With r2SCAN, we obtain for monoclinic Cs2Na3C2N7 in Cm a calculated smallest direct band-gap energy Eg,dir of 3.50 eV.

With r2SCAN, we obtain for cubic Hg3Th in Pm-3m a volume per atom of 26 Å³ per atom. When Hg3Th (P63/mmc) is measured, the volume is 23.94 Å³/atom (diffraction).

Calculations on KAlMo2O8 in R-3 with r2SCAN yield an enthalpy of formation of -2.4 eV/atom.

Calculations on Ca3Sn4Te7 in R3 with r2SCAN+rVV10 yield a density of 5.48 g/cm³, an energy relative to competing phases of 34 meV/atom and an atomisation energy per atom of 3.67 eV/atom.

Calculations on tetragonal SnTlRh4Mg2 in P4/mmm with phonons alone in r2SCAN, at 300 K yield an electron λ_mfp (300 K, r2SCAN) of 55.0 nm.

Calculations on hexagonal Pb2SbCl in P6_3/mmc with r2SCAN+rVV10 yield a density of 7.55 g/cm³, an energy relative to competing phases of 26 meV/atom, an atomisation energy per atom of 3.13 eV/atom and a density of states at the Fermi energy of 0.02 per eV per atom.

Calculations on rhombohedral Lu5SbTe4 in R-3m with r2SCAN yield a density of 9.12 g/cm³, an energy relative to competing phases of 58 meV/atom, an atomisation energy per atom of 4.58 eV/atom and a density of states at the Fermi energy of 0.47 per eV per atom.

With isotropic Eliashberg theory in PBEsol, we obtain for trigonal AlLaBr in P-3m1 a superconducting critical temperature Tc from the isotropic Eliashberg equations of 0.0 K.

Calculations on the (111) facet of cubic GaNb6Te in Pm-3 with PBEsol yield a surface energy γ of 2.2 J/m2.

Calculations on antiperovskite AlHo3C with r2SCAN yield an enthalpy of formation of -0.6 eV/atom.

Calculations on tetragonal RbPo2 in I4/mmm with r2SCAN+rVV10 yield an enthalpy of formation of -0.6 eV/atom.

Calculations on tetragonal zinc tin antimonide in I-42d with HSE06 yield a calculated smallest direct band-gap energy Eg,dir of 0.49 eV. Experiment gives it a band gap of 0.4 eV (chalcopyrite).

With HSE06+D3, we obtain for tetragonal CdCu4SeI4 in I-4m2 a net spin moment of 0.0 μB per atom.

Calculations on orthorhombic ZnBrCl in Pna2_1 with r2SCAN yield a volume per atom of 28 Å³ per atom.

With r2SCAN+rVV10, we obtain for rhombohedral Cd2RuH6 in R-3 a density of 6.76 g/cm³, an energy relative to competing phases of -21 meV/atom and an atomisation energy per atom of 2.62 eV/atom.

Calculations on hexagonal InKO2 in P6_3/mmc (carriers: electrons) with a thermal average over PBEsol's bands (fitted to HSE06's) yield an n-type conductivity effective mass from HSE06 bands of 0.337 mₑ.

With r2SCAN, we obtain for orthorhombic strontium magnesium tetrafluoride in Cmcm (remark: without LO-TO splitting) a top zone-centre optical mode of 611 cm⁻¹.

With r2SCAN, we obtain for Ni3Mg2Si Laves phase a shear modulus of 82.9 GPa and a Young's modulus (Y) of 208 GPa.

With r2SCAN, we obtain for orthorhombic Au5Na3K2H15 in Fmmm an enthalpy of formation of -0.2 eV/atom.

With r2SCAN+rVV10, we obtain for GeIBr in Pnma a wavenumber of the lowest optical phonon at the Γ point of 24 cm⁻¹, a highest Γ-point phonon frequency including LO–TO splitting of 232 cm⁻¹ and an average frequency ω_avg of the polar lattice vibrations of 72 cm⁻¹.

With optB86b-vdW, we obtain for TiBr2 in P63/mmc a calculated smallest direct band-gap energy Eg,dir of 0.98 eV.

Calculations on orthorhombic AuCs4Sb in Cmcm with r2SCAN yield a density of 4.99 g/cm³, an energy relative to competing phases of 41 meV/atom and an atomisation energy per atom of 1.90 eV/atom.

Calculations on rock-salt columbium carbide with r2SCAN yield an electrical resistivity at 300 K of 23 micro-ohm cm. Measurements on it find a resistivity of 19 μΩ cm.

With r2SCAN+rVV10, we obtain for cubic barium yttrium tantalate in Fm-3m (remark: without LO-TO splitting) a top zone-centre optical mode of 835 cm⁻¹.